First-principles data

WNbO$_4$ (No. 65), (100) in-plane biaxial strain of -1.6%; DFT-PBE; volume: 11 Å³ per atom
cubic ferroferric oxide, (001) in-plane biaxial strain of +1.2%; DFT-PBE (remark: not the ground state); volume: 11 Å³ per atom [observed: unstrained Fe3O4 (Fd-3m): volume 10.58 Å³/atom (293 K, diffraction)]
Zn$_3$MgS$_4$ (No. 156); MACE-MPA-0+D3(BJ) (machine-learned potential); volume: 20 Å³ per atom
In$_2$Te$_3$ (diindium tritelluride) (No. 141); PBE+D3(BJ); volume: 29 Å³ per atom [observed: In2Te3 (F-43m): volume 35.18 Å³/atom (diffraction)]
W$_2$SeTe$_3$ (No. 156), (0001) in-plane biaxial strain of -1.6%; SevenNet-l3i5+D3(BJ) (machine-learned potential); volume: 23 Å³ per atom
W2P (I41/amd); PET-OMat-S (machine-learned potential); volume: 16 Å³ per atom
GaIn$_3$SbAs$_3$ (No. 25); DFT-r2SCAN; volume: 29 Å³ per atom
Si$_9$Ge$_3$N$_{16}$ (No. 1), (100) in-plane biaxial strain of -1.5%; DFT-r2SCAN; volume: 11 Å³ per atom
BiTeCl (bismuth telluride chloride) (No. 186), uniaxial [0001] strain of +0.75%; MACE-MPA-0+D3(BJ) (machine-learned potential); volume: 33 Å³ per atom
Fe$_2$BiTiO$_6$ (No. 146), (0001) in-plane biaxial strain of +2%; MACE-MPA-0 (machine-learned potential); volume: 12 Å³ per atom
SnZnPSb (No. 24); DFT-PBEsol; volume: 26 Å³ per atom
Au3InSn4 (P-3m1); DFT-PBEsol; volume: 24 Å³ per atom
CdMg$_2$O$_3$ (No. 12), (100) in-plane biaxial strain of +1.5%; DFT-PBEsol; volume: 11 Å³ per atom
TaAlCr$_2$Se$_6$ (No. 146); DFT-PBEsol; volume: 20 Å³ per atom
GaIn$_3$Se$_3$S (No. 156), external pressure of 4 GPa; PET-OMAD-S+D3(BJ) (machine-learned potential); volume: 24 Å³ per atom
Ni$_3$PdGe$_2$Si$_2$ (No. 6); PET-OMat-S (machine-learned potential); volume: 14 Å³ per atom
NiPd$_2$PtSi$_4$ (No. 6), (001) in-plane biaxial strain of +2%; MACE-MPA-0 (machine-learned potential); volume: 15 Å³ per atom
AlN (aluminum nitride), (0001) in-plane biaxial strain of +3%; MEAM (force field); volume: 11 Å³ per atom [observed: unstrained AlN (P63mc): volume 10.43 Å³/atom (diffraction)]
Pt$_3$IrGe$_2$Si$_2$ (No. 6), (001) in-plane biaxial strain of +1%; rev-vdW-DF2; volume: 16 Å³ per atom
MoW$_2$NbSe$_8$ (No. 25); PBE+D3(BJ); volume: 20 Å³ per atom
α-GeTe (R3m); DFT-r2SCAN; volume: 28 Å³ per atom [observed: GeTe (Fm-3m): volume 26.81 Å³/atom (diffraction)]
CoFe$_6$Mn (No. 123), P4/mmm configuration, 100% heteroatomic pairs; r2SCAN+rVV10 (remark: doubtful); volume: 12 Å³ per atom
Al$_8$C$_3$Sn$_3$ (No. 12), external pressure of 5 GPa; PET-OMAD-S (machine-learned potential); volume: 16 Å³ per atom
In4GaAlN6 (Cm), +2% uniaxial strain along [001]; GFN1-xTB (tight binding); volume: 16 Å³ per atom